First-principles data

[rev-vdW-DF2] ThRh3 [Pm-3m]: energy of formation = -0.70 eV per atom [measured: formation enthalpy -241 kJ/mol (high-temperature direct synthesis calorimetry)]
[revPBE] tetragonal spinel LiZnNbO4 [P4322]: energy of formation = -2.11 eV per atom
[PBEsol] NaB15 [Imma]: energy of formation = -0.04 eV per atom
[LAK] Cs2Hg6S7 [P42nm]: energy of formation = -0.42 eV per atom
[PBEsol] PdSe (palladium monoselenide) [P4_2/mbc]: energy of formation = -0.33 eV per atom
[revPBE] WOCl4 (tungsten tetrachloride oxide) [I4]: energy of formation = -1.20 eV per atom [measured: formation enthalpy -671 kJ/mol (298 K)]
[AM05] LaAu [Pnma]: energy of formation = -0.77 eV per atom
[r²SCAN0] NaCl-type thulium monoarsenide: energy of formation = -1.88 eV per atom [measured: formation enthalpy -72.8 kcal/mol (NaCl structure)]
[optB86b-vdW] Ag2Nb(S2)(P2S6) [Pnma]: energy of formation = -0.41 eV per atom
[r2SCAN] A15 V3Ir [Pm-3n]: energy of formation = -0.56 eV per atom
[r²SCANh] cubic perovskite barium lithium fluoride: energy of formation = -3.83 eV per atom
[r2SCAN] Hg7InS6Cl5 [P-1]: energy of formation = -0.60 eV per atom
[HSE06] B20 PdGa: energy of formation = -0.81 eV per atom [measured: formation enthalpy -143 kJ/mol (give or take 0.024, by high-temperature direct synthesis calorimetry)]
[revTPSS] Fe2MnGa [Fm-3m]: energy of formation = -0.14 eV per atom
[optB88-vdW] matlockite-type strontium chloride fluoride [P4/nmm]: energy of formation = -3.58 eV per atom
[revPBE] hexagonal niobium diboride: energy of formation = -0.72 eV per atom [measured: formation enthalpy -251 kJ/mol]